KCdCO3F (P-6m2): theory against experiment

Lattice constant c: expt.: 4.428 Å (hexagonal KCaCO3F-type, 300 K, powder XRD); 4.432 Å (293 K, diffraction) | calculated: r2SCAN meta-GGA 4.436 Å; DFT (PBE) 4.485 Å
Volume: expt.: 14.44 Å³/atom (293 K, diffraction) | calculated: PET-MAD-S 1.6 (machine-learned potential) 13.93 Å³/atom; DFT (PBEsol) 13.95 Å³/atom; r2SCAN meta-GGA 14.01 Å³/atom; BLYP 15.1 Å³/atom; DFT (PBE) 14.56 Å³/atom; PBEsol+D3(BJ) 13.61 Å³/atom; SevenNet-l3i5+D3(BJ) (machine-learned potential) 14.32 Å³/atom; revPBE+D3(BJ) 14.54 Å³/atom; PET-OMat-S (machine-learned potential) 14.7 Å³/atom; DFT-LDA 13.27 Å³/atom; SCAN 13.88 Å³/atom; SevenNet-0+D3(BJ) (machine-learned potential) 14.18 Å³/atom; r2SCAN+D4 13.88 Å³/atom